Calculated properties

| compound | space group | system | method | average volume per atom [Å³/atom] | expt. |
|---|---|---|---|---|---|
| Sc2Pt3Zn | P4/nmm | - | r²SCAN | 16 | - |
| Ca3 Eu1 H2 N2 | R3m | - | r²SCAN | 16 | - |
| Li3Fe3SbO8 | C2/m | - | r²SCAN+U | 10 | - |
| Ba2 Co1 O6 U1 | Fm$\bar{3}$m | - | r²SCAN+U | 15 | - |
| H6 K1 Na1 Ni2 | P6$_{3}$/mmc | - | r²SCAN | 10 | - |
| Bi2 Cs3 Sn1 Tl3 | Pmn2$_{1}$ | - | GGA-PBE | 51 | - |
| MgMnCl4 | P2/m | - | r²SCAN+rVV10 | 22 | - |
| Pb1 Pd1 Th1 | F$\bar{4}$3m | - | r²SCAN | 27 | - |
| Ba2 Bi1 Nb1 O6 | R3 | spin-restricted | GGA-PBE | 16 | - |
| HgCr2Se4 | Fd-3m | - | GGA-PBE | 23 | - |
| Cl6 K3 Mo1 | P2$_{1}$/c | - | GGA-PBE | 30 | - |
| F6 Fe2 Rb1 | Imm2 | - | r²SCAN+U | 15 | F6 Fe2 Rb1 (Pnma): volume 14.78 Å³/atom (296 K, diffraction) |
| B6 Ni20 U3 | Fm$\bar{3}$m | - | r²SCAN | 11 | - |
| O6 Se2 Th1 | C2/c | - | r²SCAN+rVV10 | 16 | - |
| F1 O2 Sb1 | Pnma | - | r²SCAN+rVV10 | 12 | - |
| Pd2 Rh2 Ti1 | Cmmm | - | r²SCAN | 14 | - |
| Mn5 Pt4 Sb4 | P$\bar{4}$3m | - | GGA-PBE | 19 | - |
| Fe3 O4 | Cmc2$_{1}$ | - | r²SCAN+U | 10 | Fe3 O4 (Fd-3m): volume 10.54 Å³/atom (12 K, diffraction) |
| Lu2CuTiO6 | P21/c | - | r²SCAN+U | 11 | - |
| KNi2SnAs | P3m1 | - | r²SCAN | 22 | - |
| Zr5AsP | Cc | - | r²SCAN | 20 | - |
| Te4 Ti3 | P$\bar{3}$m1 | - | r²SCAN+D4 | 25 | - |
| Fe1 K3 O3 | C2/m | - | r²SCAN+rVV10 | 17 | volume 18.04 Å³/atom (diffraction) |
| As3 Be4 Na1 | P4/mmm | - | GGA-PBE | 16 | - |
| Br2 Sn1 | C2/m | - | rVV10 | 32 | - |
| ThV2O6 | Cmmm | - | r²SCAN | 12 | - |
| defect chalcopyrite HgIn$_{2}$Te$_{4}$ | - | - | GGA-PBE | 37 | volume 33.81 Å³/atom (diffraction) |
| Li2 Mo1 O4 | Pmn2$_{1}$ | - | GGA-PBE | 14 | Li2 Mo1 O4 (R-3): volume 13.49 Å³/atom (150 K, diffraction) |
| Gd1 N5 Pa4 | P4/nmm | - | r²SCAN | 15 | - |
| Fe2 Ge1 Mn1 O6 | R3 | - | r²SCAN+U | 10 | - |
| Cs1 Lu1 S2 | R$\bar{3}$m | - | r²SCANh | 28 | - |
| Au1 Fe2 Mn1 | P4/nmm | - | r²SCAN | 14 | - |